First-principles data

Crystal & Space group & Case & measured & Theory & Computed smallest direct gap [eV] \\
\hline
Li2BaMgAsPO8 & P3 & - & - & HSE06 hybrid DFT & 6.342 \\
MoSSe & - & two-dimensional crystal & - & LAK & 1.585 \\
trigonal SnSSe & P$\bar{3}$m1 & - & - & PBE+D3(BJ) & 0.953 \\
BaSrTi2O6 & P4/mmm & -2.4% uniaxial strain along [110] & BaSrTi2O6 (alloy, Pm-3m): smallest direct gap = 3.96 eV (film, optical transmittance) & LAK & 2.497 \\
trigonal WMoTe$_{4}$ & P$\bar{3}$m1 & biaxially strained by +2% in the (0001) plane & - & HSE06@PBE & 1.281 \\
InGaSeTe & R3m & - & - & HSE06 hybrid DFT & 1.176 \\
cubic BaSrZr$_{2}$O$_{6}$ & Fm$\bar{3}$m & - & - & PBE0@PBE & 5.855 \\
tetragonal NaLaPI & P4/mmm & using the NaLaAsI cell parameters & - & HSE06 hybrid DFT & 0.831 \\